First-principles data

We ran DFT (LDA) on Cu8In (I4/mmm) (remark: doubtful: it includes the strain energy of another functional's geometry) and found that its formation energy is 0.02 eV per atom.

We ran HSE06+D3(BJ) on a sheet of ordered MoS1.4Se0.2Te0.4 (Cm, no. 8) (1 layer) (remark: doubtful: it includes the strain energy of another functional's geometry) and found that its formation energy is -0.72 eV per atom.

We ran DFT-r2SCAN on Ag2HgSiSe3Te (Cm, no. 8) and found that its formation energy is -0.27 eV per atom.

Measurements on Co2FeSi (Fm-3m) find a formation enthalpy of -154 kJ/mol (powder, 298 K, high-temperature direct synthesis calorimetry). We ran WC on Co2FeSi (Pm-3m, no. 221) (remark: doubtful: it includes the strain energy of another functional's geometry) and found that its formation energy is -0.31 eV per atom.

We ran DFT-HSE06 on ordered Hg0.4Zn0.6S0.8Se0.2 (Cm, no. 8) and found that its formation energy is -0.66 eV per atom.

We ran DFT-HSE06 on ordered RuAl0.5Ga1.5 (C2, no. 5) and found that its formation energy is -0.65 eV per atom.

When MgBiO3 (R-3) is calculated with MACE-MPA-0 (machine-learned potential), the formation energy is -1.78 eV per atom.

We ran rVV10 on AgBrCl (P2_1/m, no. 11) and found that its formation energy is -0.52 eV per atom.

We ran optB88-vdW on Ba2TiSe4 (I4/mmm, no. 139) (remark: doubtful: it includes the strain energy of another functional's geometry) and found that its formation energy is -1.72 eV per atom.

When Ti4Ru5Al (P4/mmm, no. 123) is calculated with DFT-r2SCAN, the formation energy is -0.86 eV per atom.

When a sheet of ordered MoSSe0.5Te0.5 (Pm, no. 6) (1 layer) is calculated with rVV10, the formation energy is -0.57 eV per atom.

We ran r²SCAN-L on Ba2CaB2Se6 (C2/m, no. 12) (remark: doubtful: it includes the strain energy of another functional's geometry) and found that its formation energy is -1.30 eV per atom.

When ordered Mg0.25Cd0.75Se0.5Te0.5 (Cm, no. 8) is calculated with PET-OMat-S (machine-learned potential), the formation energy is -0.67 eV per atom.

When ScSb5Se3Te6 (Cm, no. 8) is calculated with DFT-r2SCAN (remark: doubtful: it includes the strain energy of another functional's geometry), the formation energy is -0.43 eV per atom.

When Si4AsN3O2 (P1, no. 1) is calculated with DFT-r2SCAN, the formation energy is -1.41 eV per atom.

When ordered LaYAl1.5Ga0.5 (P-4m2, no. 115) is calculated with PET-OMAD-S (machine-learned potential), the formation energy is -0.42 eV per atom.